{"compound": "PtTe", "system": "isolated sheet", "method": "rev-vdW-DF2", "lattice constant a [Å]": 3.966, "mean distance to the nearest neighbour [Å]": 2.633, "height between the outermost atoms [Å]": 4.057}
{"compound": "ZnCdO2", "space_group": "P-4m2", "method": "DFT-PBEsol", "lattice constant a [Å]": 3.366, "lattice constant c [Å]": 4.906, "density [g/cm³]": 6.268, "mean distance to the nearest neighbour [Å]": 2.036, "mean distance from Zn to its 4 nearest neighbours [Å]": 1.985}
{"compound": "YInCl₂", "system": "isolated sheet, two layers, parallel, Cl over Cl", "method": "PBE+D3(BJ)", "lattice constant a [Å]": 3.608, "mean distance to the nearest neighbour [Å]": 2.744, "height between the outermost atoms [Å]": 15.60, "spacing of the two layers' centres [Å]": 9.547}
{"compound": "PtPdTe2Se2", "space_group": "Pm", "method": "PBE+D3(BJ)", "lattice constant a [Å]": 4.873, "lattice constant b [Å]": 3.912, "lattice constant c [Å]": 6.779, "density [g/cm³]": 9.183, "mean distance to the nearest neighbour [Å]": 2.600, "β of the conventional cell [°]": 90.12}
{"compound": "perovskite barium stannate", "method": "DFT-PBEsol", "lattice constant a [Å]": 4.129, "density [g/cm³]": 7.173, "mean distance to the nearest neighbour [Å]": 2.235, "mean distance from Sn to its 6 nearest neighbours [Å]": 2.064, "experimental value": "a = 4.116 Å (cubic), density 7.24 g/cm³ (cubic, 298 K)"}
{"compound": "ZrWSn₂S₈", "space_group": "#12", "method": "DFT-r2SCAN", "lattice constant a [Å]": 12.67, "lattice constant b [Å]": 7.439, "lattice constant c [Å]": 7.149, "density [g/cm³]": 4.525, "mean distance to the nearest neighbour [Å]": 2.482, "β of the conventional cell [°]": 123.1}
{"compound": "tungsten disulfide (WS₂)", "system": "isolated sheet, two layers, turned 180°, S over a hollow", "method": "PBE+D3(BJ)", "lattice constant a [Å]": 3.159, "mean distance to the nearest neighbour [Å]": 2.409, "height between the outermost atoms [Å]": 9.291, "spacing of the two layers' centres [Å]": 6.142}
{"compound": "MgSiS₃", "system": "isolated sheet, two layers, parallel, S over Si", "method": "rev-vdW-DF2", "lattice constant a [Å]": 3.449, "mean distance to the nearest neighbour [Å]": 2.375, "height between the outermost atoms [Å]": 15.04, "spacing of the two layers' centres [Å]": 9.015}
{"compound": "ordered FeSe₀.₅Te₀.₅", "space_group": "#187", "method": "DFT-PBE", "lattice constant a [Å]": 4.000, "lattice constant c [Å]": 5.057, "density [g/cm³]": 7.542, "mean distance to the nearest neighbour [Å]": 2.521, "mean distance from Fe to its 8 nearest neighbours [Å]": 2.607}
{"compound": "titanium diselenide (TiSe₂)", "system": "isolated sheet", "method": "PBE+D3(BJ)", "lattice constant a [Å]": 3.479, "mean distance to the nearest neighbour [Å]": 2.549, "height between the outermost atoms [Å]": 3.138}
{"compound": "platinum diselenide (PtSe₂)", "system": "isolated sheet, two layers, parallel, Se over Pt", "method": "PBE+D3(BJ)", "lattice constant a [Å]": 3.707, "mean distance to the nearest neighbour [Å]": 2.516, "height between the outermost atoms [Å]": 8.223, "spacing of the two layers' centres [Å]": 5.573}
{"compound": "ordered In₀.₅Ga₀.₅Se", "system": "isolated sheet", "method": "PBE+D3(BJ)", "lattice constant a [Å]": 3.891, "mean distance to the nearest neighbour [Å]": 2.572, "height between the outermost atoms [Å]": 5.127}
{"compound": "LuTlPI", "system": "isolated sheet, two layers, turned 180°, Tl over I", "method": "rev-vdW-DF2", "lattice constant a [Å]": 4.048, "mean distance to the nearest neighbour [Å]": 2.861, "height between the outermost atoms [Å]": 14.48, "spacing of the two layers' centres [Å]": 9.278}
{"compound": "NiZnSb", "space_group": "F-43m", "method": "DFT-PBEsol", "lattice constant a [Å]": 5.856, "density [g/cm³]": 8.131, "mean distance to the nearest neighbour [Å]": 2.536, "mean distance from Ni to its 8 nearest neighbours [Å]": 2.536}
{"compound": "manganese disulfide (MnS₂)", "system": "isolated sheet, two layers, turned 180°, S over Mn", "method": "PBE+D3(BJ)", "lattice constant a [Å]": 3.289, "mean distance to the nearest neighbour [Å]": 2.321, "height between the outermost atoms [Å]": 8.288, "spacing of the two layers' centres [Å]": 5.615}
{"compound": "AuCu3-type ThSn3", "space_group": "Pm-3m", "method": "DFT-r2SCAN", "lattice constant a [Å]": 4.742, "density [g/cm³]": 9.157, "mean distance to the nearest neighbour [Å]": 3.353, "mean distance from Sn to its 12 nearest neighbours [Å]": 3.353, "experimental value": "a = 4.721 Å (diffraction), density 9.3 g/cm³ (L12, 298 K, X-ray powder diffraction)"}
{"compound": "Au₂AgIn", "space_group": "#25", "method": "DFT-PBEsol", "lattice constant a [Å]": 3.377, "lattice constant b [Å]": 4.566, "lattice constant c [Å]": 4.688, "density [g/cm³]": 14.16, "mean distance to the nearest neighbour [Å]": 2.873, "mean distance from Au to its 12 nearest neighbours [Å]": 2.978}
{"compound": "SnZnSe₂", "system": "isolated sheet", "method": "PBE+D3(BJ)", "lattice constant a [Å]": 3.994, "mean distance to the nearest neighbour [Å]": 2.564, "height between the outermost atoms [Å]": 4.902}
{"compound": "GaAlNAs", "space_group": "#156", "method": "DFT-PBEsol", "lattice constant a [Å]": 3.564, "lattice constant c [Å]": 5.981, "density [g/cm³]": 4.686, "mean distance to the nearest neighbour [Å]": 2.059, "mean distance from Al to its nearest neighbour [Å]": 1.881}
{"compound": "tin disulfide (SnS₂)", "system": "isolated sheet, two layers, parallel, S over a deeper S", "method": "PBE+D3(BJ)", "lattice constant a [Å]": 3.666, "mean distance to the nearest neighbour [Å]": 2.584, "height between the outermost atoms [Å]": 8.775, "spacing of the two layers' centres [Å]": 5.807}
{"compound": "In₂BiSbS₄", "space_group": "#12", "method": "DFT-PBEsol", "lattice constant a [Å]": 13.87, "lattice constant b [Å]": 4.033, "lattice constant c [Å]": 6.983, "density [g/cm³]": 5.937, "mean distance to the nearest neighbour [Å]": 2.835, "β of the conventional cell [°]": 99.62}
{"compound": "NiCuAl", "space_group": "#156", "method": "DFT-PBEsol", "lattice constant a [Å]": 2.651, "lattice constant c [Å]": 5.972, "density [g/cm³]": 6.820, "mean distance to the nearest neighbour [Å]": 2.462, "mean distance from Al to its 12 nearest neighbours [Å]": 2.579}
{"compound": "niobium disulfide (NbS₂)", "system": "isolated sheet, two layers, parallel, S over a hollow", "method": "PBE+D3(BJ)", "lattice constant a [Å]": 3.304, "mean distance to the nearest neighbour [Å]": 2.468, "height between the outermost atoms [Å]": 9.067, "spacing of the two layers' centres [Å]": 5.929}
{"compound": "alpha-cesium tin iodide", "space_group": "#221", "method": "DFT-PBE", "lattice constant a [Å]": 6.304, "density [g/cm³]": 4.190, "mean distance to the nearest neighbour [Å]": 3.413, "mean distance from Cs to its 12 nearest neighbours [Å]": 4.458, "experimental value": "a = 6.219 Å (α, cubic perovskite, high-temperature phase, stable above 426 K)"}